Calculations on Cs2HfS3 (space group Cmcm, No. 63) with r²SCANh yield a computed energy gap of 3.01 eV. With r²SCAN+rVV10, we obtain for Rb2ReF6 (space group Fm-3m, No. 225) a computed energy gap of 2.59 eV. With DFT-r2SCAN, we obtain for CaNi4CuSi3 (space group Cmcm, No. 63) a computed energy gap of 0.00 eV. Calculations on Th2GeO2 (space group P-3m1, No. 164) with DFT-r2SCAN yield a computed energy gap of 0.26 eV. Calculations on LiLuO2 (space group R-3m, No. 166) with DFT-HSE06 yield a computed energy gap of 6.10 eV. Calculations on LuYAl2O6 (space group Pmn21, No. 31) with an optimally tuned hybrid with spin-orbit coupling yield a computed energy gap of 8.80 eV. Calculations on Y6Fe14Co8Al (space group Fm-3m, No. 225) with DFT-r2SCAN yield a computed energy gap of 0.00 eV. Calculations on titania-B with r²SCANh yield a computed energy gap of 3.99 eV. In experiments on TiO2 (C2/m), the band gap is 3.0 eV (TiO2 (B), n-type). With HSE06+D3, we obtain for caesium antimonide (space group P63/mmc, No. 194) a computed energy gap of 0.16 eV. In experiments on Cs3Sb (cubic), the band gap is 1.6 eV. With DFT-HSE06, we obtain for Rb2K4Te3 (space group I4/mmm, No. 139) a computed energy gap of 2.81 eV. Calculations on TlP4F (space group P21/m, No. 11) with DFT-HSE06 yield a computed energy gap of 0.99 eV. Calculations on scandium orthoniobate (space group I41md, No. 109) with DFT-r2SCAN yield a computed energy gap of 3.15 eV. In the lab, ScNbO4 (P2/c) shows an optical gap of 4.8 eV (from a fit with excitons, not a Tauc plot, at room temperature, by diffuse reflectance, on a powder). With DFT-HSE06, we obtain for cubic double perovskite Ba2YBiO6 a computed energy gap of 3.86 eV. Calculations on Ni3Sn10As10 (space group P3m1, No. 156) with DFT-r2SCAN yield a computed energy gap of 0.00 eV. Calculations on LiTlO2 (space group I41/amd, No. 141) with DD-r²SCANH with spin-orbit coupling yield a computed energy gap of 1.58 eV. With DFT-HSE06, we obtain for orthorhombic magnesium silicon nitride (space group Pna21, No. 33) a computed energy gap of 5.55 eV. In experiments on it, the band gap is 5.6 eV (wurtzite-type superstructure, orthorhombic, powder, X-ray absorption and emission spectroscopy). With DFT-r2SCAN, we obtain for potassium hexafluoromanganate (space group P-3m1, No. 164) a computed energy gap of 3.69 eV. With r²SCAN+rVV10, we obtain for Li2BaCaH6 (space group P4/mmm, No. 123) a computed energy gap of 2.27 eV. Calculations on cadmium selenite (space group P21/c, No. 14) with DFT-r2SCAN yield a computed energy gap of 4.17 eV. Calculations on La2Au7Sb3 (space group R32) with DFT-r2SCAN yield a computed energy gap of 0.00 eV. With DFT-HSE06, we obtain for KTlTe2 (space group I222, No. 23) a computed energy gap of 0.00 eV. With r²SCAN+rVV10, we obtain for BaFe2Ge2 (space group I4/mmm, No. 139) a computed energy gap of 0.00 eV. With DFT-PBE, we obtain for tetragonal SrHfO3 (space group I4/mcm) a computed energy gap of 4.12 eV. Measurements on SrHfO3 (cubic perovskite, Pm-3m) find a band gap of 6.1 eV. Calculations on KAcTe2 (space group Fm-3m) with r²SCANh yield a computed energy gap of 1.70 eV.